First-principles data

[PBE+U] Ta2Mn3O8 in I4_1/a, no. 88: volume = 13 Å³ per atom [experiment: volume 11.81 Å³/atom (100 K, diffraction)]
[B3LYP] beta-thorium disilicide: volume = 21 Å³ per atom [experiment: volume 19.35 Å³/atom (diffraction)]
[PBE] cubic lutetia: calculated band gap = 3.6 eV [experiment: band gap 5.8 eV (cubic)]
[PBE] L21 GaMnRu2: energy of formation = -0.2 eV per atom